Computed values

r²SCAN predicts that Sc2MgS3 in I4/mmm has an average volume per atom of 17.7 A^3/atom. r2SCAN+U gives Li4Ni3Sn(PO4)4 in Pm a lowest optical phonon frequency ω_opt(Γ) of 79 1/cm. HSE predicts that InSbSe2 in R-3m has a calculated energy band gap of 0.00 eV. Experiment gives TiNiSn (F-43m) a thermal conductivity of 9.3 W/(m K) (300 K). GGA-PBEsol predicts that half-Heusler TiNiSn in F-43m (temperature: 300, grain: 20) has a largest eigenvalue of the κ_l tensor at 300 K (Peierls–Boltzmann equation, DFT-PBEsol) of 17.34 W/(m·K), a directionally averaged isotopically pure lattice thermal conductivity κ_lat at 300 K from the Boltzmann transport equation with the PBEsol functional of 18.25 W/(m·K), a relative contribution of four-phonon processes to the scattering of heat-carrying modes at 300 K, from the Boltzmann transport equation with the PBEsol functional of 4.0 %, a phonon mean free path at 50% cumulative lattice thermal conductivity at 300 K (BTE, PBEsol) of 96.7 nm, a lattice thermal conductivity along the a axis at 300 K from the Boltzmann transport equation with the PBEsol functional of 17.34 W/(m·K) and a lattice thermal conductivity along the b axis at 300 K from the Boltzmann transport equation with PBEsol of 17.34 W/(m·K). r2SCAN+rVV10 predicts that ordered Mg0.2Hg0.8Te in I-4m2 has a density of 7.06 g cm⁻³, a formation energy ΔE_cp relative to the most competing phases of 7 meV per atom and an energy of cohesion of 2.06 eV atom⁻¹. r2SCANh, of the electrons alone, at long wavelengths predicts that Sc2HgO4 in C2/m has a n_max − n_min of 0.128 and a refractive index n of 2.189. r²SCAN gives the (110) Co5Ti3 surface in Cmmm a work function of 4.21 eV. r2SCAN+rVV10 gives ilmenite-type SnTiO3 in R-3 a r2SCAN BTE mean free path Λ_50 at 50% thermal conductivity accumulation at 300 K of 152.1 nm, a κ_L (avg., isotopically pure, 300 K, r2SCAN-BTE) of 10.70 W/(m·K) and a four-phonon (4ph) share of scattering among the phonons responsible for heat transport at 300 K from the Peierls–Boltzmann equation in r2SCAN of 6.3 %. GGA-PBEsol predicts that ZnTe in F-43m has a max. thickness-shear k² of 0.2 %, a largest transverse piezoelectric stress coefficient e31,f of a film clamped in plane of 0.08 C m⁻² and a largest ratio of the squared effective piezoelectric coefficient e31,f to the absolute permittivity of 0.1 GPa. r²SCAN predicts that BeMo in Pm-3m has a net magnetization of 0.00 Bohr magnetons per atom. r2SCAN+rVV10 with the gap of HSE06, with independent particles predicts that In2BaTe4 in Cccm has a largest principal static electronic refractive index n(0) of 2.92 and a single-oscillator energy E_0 of 4.2 eV. Boltzmann equation in r2SCAN predicts that chalcopyrite CdSiAs2 has a fraction of the phonon thermal conductivity carried by interband tunneling at 300 K (r2SCAN BTE) of 1.52 %, a κ_L anisotropy (max/min) at 300 K from the r²SCAN phonon BTE of 1.12, a smallest principal value of the lattice thermal conductivity tensor at 300 K from the Boltzmann transport equation with r²SCAN of 7.13 W/(m·K), an average phonon broadening relative to mode frequency at 300 K from the BTE with the r2SCAN functional of 0.99 % and an orientationally averaged κ_lat at 300 K from r2SCAN of 7.69 W/(m·K). r²SCAN gives the (001) surface of Y3Hf2N4 in C2/m a work function of 3.77 eV. r²SCAN gives Ga5CoHf in P4/mmm a ratio of the second-largest to the largest principal plasma energy of 1, a solar absorptance α_s (flat surface) of 42 %, a daylight transmittance at a film thickness of 200 nm of 0.00 %, a Q_LSP (−ε′/ε″) at 555 nm of 0.00, an optical reflectance for 555 nm light of 46 % and a 555 nm reflectivity contrast between light polarizations of 14 points. HSE predicts that HgInAsSe in R3m (temperature: 300) has a HSE06 κ_ph(300 K) along the crystallographic c axis from the Peierls–Boltzmann equation of 1.67 W/(m·K). r²SCAN gives ScZrN2 in P4/mmm a ρ_ph(300 K) along the best-conducting direction (r2SCAN, SOC-corrected where applicable) of 10.12 μΩ·cm.